Simulation summary

According to HSE06 hybrid DFT, zinc-blende AlAs in F-43m (+1.5% uniaxial strain along [111]) has a calculated band gap of 2.08 eV. Experimentally, unstrained AlAs (cubic, F-43m) has a band gap of 2.16 eV (indirect).

According to HSE06 hybrid DFT, rock-salt CaTe in Fm-3m (-2% biaxial strain in the (111) plane) has a calculated band gap of 2.06 eV. Experimentally, unstrained CaTe (Fm-3m) has an optical gap of 4.1 eV.

At the GW (G0W0@PBE) level, InGaN2 in P-4m2 shows a calculated band gap of 0.92 eV. In the lab, In0.5Ga0.5N (alloy, wurtzite, P63mc) shows a band gap of 1.75 eV (film, 295 K, optical absorption).

At the B3PW91 level, zinc-blende GaSb in F-43m (at 3 GPa) shows a calculated band gap of 1.48 eV. Experiment gives GaSb (zincblende, F-43m) at ambient pressure a band gap of 0.67 eV (300 K).

At the DFT (PBE) level, tetragonal SrWSe4 in I41/a shows a calculated band gap of 0.69 eV.

According to rSCAN, trigonal ordered Ga0.75Al0.25P in P3m1 has a calculated band gap of 1.76 eV.

At the DFT-LDA level, BaSrCd4As4 in C2/m (remark: doubtful: the gap is so narrow that the bands may be crossed or inverted) shows a calculated band gap of 0.14 eV.

According to DFT-LDA, ZnTe in F-43m has a calculated band gap of 1.29 eV. Measurements on ZnTe (F-43m) find a band gap of 2.26 eV (bulk).

According to DFT (PBEsol), tetragonal GaAl2PAs2 in I-4m2 has a calculated band gap of 1.29 eV.

At the LDA (VWN) level, tetragonal SnAs in I4mm shows a calculated band gap of 0.00 eV.

According to GW (G0W0@PBE), rocksalt NaI has a calculated band gap of 5.64 eV. Experiment gives NaI (Fm-3m) a band gap of 5.9 eV (rock salt, mostly low-temperature values).

At the PBE0@PBE level, C in Fd-3m (-0.8% biaxial strain in the (001) plane) shows a calculated band gap of 5.82 eV. When unstrained C (diamond, Fd-3m) is measured, the band gap is 5.5 eV (300 K).

At the DFT (PBE) level, antifluorite Li2Te in Fm-3m shows a calculated band gap of 2.47 eV.

According to r2SCAN meta-GGA, face-centered cubic Al (+0.5% biaxial strain in the (110) plane) has a calculated band gap of 0.00 eV. When unstrained Al (Fm-3m) is measured, the band gap is 0 eV (a metal, no gap).

According to HSE03, tetragonal YScIn2N4 in P4mm has a calculated band gap of 1.45 eV.

According to HSEsol, fergusonite LaNbO4 in C2/c has a calculated band gap of 5.22 eV. As measured, LaNbO4 (C2/c) has an optical gap of 4.35 eV (from a fit that allows for excitons, at an unstated temperature, by diffuse reflectance, on a powder).

At the HSE06 hybrid DFT level, zincblende BeS in F-43m (+2.4% uniaxial strain along [111], other dimensions held) shows a calculated band gap of 4.11 eV. Experiment gives unstrained BeS (F-43m) a band gap of 5.5 eV.

At the PBE0@PBE level, wurtzite ZnO in P63mc shows a calculated band gap of 3.30 eV. Measurements on it find a band gap of 3.2 eV (bulk).

At the HSE06 hybrid DFT level, antifluorite Na2S in Fm-3m shows a calculated band gap of 3.54 eV.

At the GW (G0W0@PBE) level, rock-salt NaBr in Fm-3m (at 1 GPa) shows a calculated band gap of 6.71 eV. Experiment gives NaBr (Fm-3m) at ambient pressure an optical gap of 6.7 eV (lowest absorption peak).

According to PBEsol0, orthorhombic K2AgP in Cmcm has a calculated band gap of 2.33 eV.

According to B3LYP, rocksalt SrS in Fm-3m has a calculated band gap of 4.26 eV. Experimentally, it has a band gap of 4.1 eV.

At the HSE06+D3(BJ) level, chalcopyrite-type ZnSnSb2 shows a calculated band gap of 0.58 eV. As measured, it has a band gap of 0.4 eV.

According to HSE06@PBE, cubic CsSrCl3 in Pm-3m has a calculated band gap of 6.33 eV.

According to r²SCAN+D3(BJ), hexagonal ordered Mg0.5Zn0.5O in P-6m2 (-3% biaxial strain in the (0001) plane, other dimensions held) has a calculated band gap of 2.08 eV. As measured, Mg0.5Zn0.5O (alloy) has a band gap of 4.5 eV (film).

At the PBE+D3(BJ) level, orthorhombic B3N2P in Imm2 shows a calculated band gap of 0.86 eV.

According to GW (G0W0@PBEsol), Na2Te in Fm-3m has a calculated band gap of 3.48 eV.

According to B3LYP, Zr2N2S in P-3m1 (at 2 GPa) has a calculated band gap of 1.92 eV. Experiment gives Zr2N2S (P63/mmc) an optical gap of 2.9 eV (film, nanostructure, 99 nm, ellipsometry).

According to HSE06 hybrid DFT, TiSiC2 in P3m1 (+2% uniaxial strain along [0001]) has a calculated band gap of 1.73 eV.

According to GW (G0W0@PBE), tetragonal Li2CN2 in I4/mmm has a calculated band gap of 5.84 eV.

At the DFT (PBE) level, trigonal ordered Si0.5Ge0.5 in P-3m1 (+3.6% uniaxial strain along [0001], other dimensions held) (remark: doubtful: the gap is so narrow that the bands may be crossed or inverted) shows a calculated band gap of 0.09 eV. In experiments on Si0.5Ge0.5 (alloy, amorphous), the optical gap is 1.43 eV (film, hydrogenated a-Si,Ge:H, about 50 at.% Ge, magnetron sputtered, Tauc plot).

At the DFT (PBEsol) level, rhombohedral Al4C3 (+0.75% uniaxial strain along [0001]) shows a calculated band gap of 1.21 eV. In experiments on unstrained Al4C3 (R-3m), the band gap is 3.0 eV (approximate value).